Calculated properties

Q: What does DFT (r2SCAN) give for Mg1 Pb2 Sn2 Te5 (space group No. 160)?
A: The hole mass (harmonic mean over directions) is 0.106 m_e.

Q: What does DFT (PBEsol) give for K3BSb2 (space group C2/c) (on the lattice of K3BAs2)?
A: The hole mass (harmonic mean over directions) is 0.576 m_e.

Task: estimate the DFT (r2SCAN) result for Ag1 K1 O2 (space group No. 12).
Answer: hole mass (harmonic mean over directions) 1.787 m_e and energy relative to the Pmmm structure 11.82 meV/atom

Q: What does DFT (r2SCAN) give for Al1 Ga1 S4 Zn1 (space group No. 82) ((001) plane strained biaxially by -2.4%) (remark: doubtful)?
A: The hole mass (harmonic mean over directions) is 0.586 m_e.

Task: estimate the DFT-LDA result for Rb2VSeCl5 (space group I4mm) (remark: doubtful).
Answer: hole mass (harmonic mean over directions) 1.746 m_e

Q: What does r2SCAN+D3(BJ) give for cyclohexaselenium (selenium) (external pressure of 4.5 GPa)?
A: The hole mass (harmonic mean over directions) is 0.305 m_e.
As measured, Se (trigonal, P3121) at ambient pressure has a hole mass of 1.4 m_e (density-of-states).

Q: What does DFT (r2SCAN) give for ZrGeO4 (zirconium germanate) (space group No. 88) (ε_biax = -1.5% in the (001) plane, all other strains zero) (remark: doubtful)?
A: The hole mass (harmonic mean over directions) is 1.464 m_e.

Q: What does DFT (r2SCAN) give for ordered Ba0.5Sr0.5AsO3 (space group No. 8)?
A: The hole mass (harmonic mean over directions) is 0.932 m_e and the median energy of the optical transitions is 7.989 eV.

Task: estimate the r2SCAN+D3(BJ) result for delta-gallium selenide.
Answer: hole mass (harmonic mean over directions) 0.310 m_e
In experiments on GaSe (P63mc), the hole mass is 1.17 m_e (film, 3 layers, in the basal plane, room-temperature ARPES).

Task: estimate the rev-vdW-DF2 result for Zr2SnS6 (space group P-3m1) (-3.6% biaxial strain in the (0001) plane).
Answer: hole mass (harmonic mean over directions) 0.362 m_e, energy relative to the unstrained cell 31.25 meV/atom and mean in-plane stress, positive in tension -6.429 GPa

Task: estimate the DFT (r2SCAN) result for ordered Zn0.5Cd0.5GePAs (space group No. 5).
Answer: hole mass (harmonic mean over directions) 0.180 m_e

Task: estimate the DFT (PBEsol) result for Ag1 B2 Li1 S4 (space group No. 82).
Answer: hole mass (harmonic mean over directions) 0.975 m_e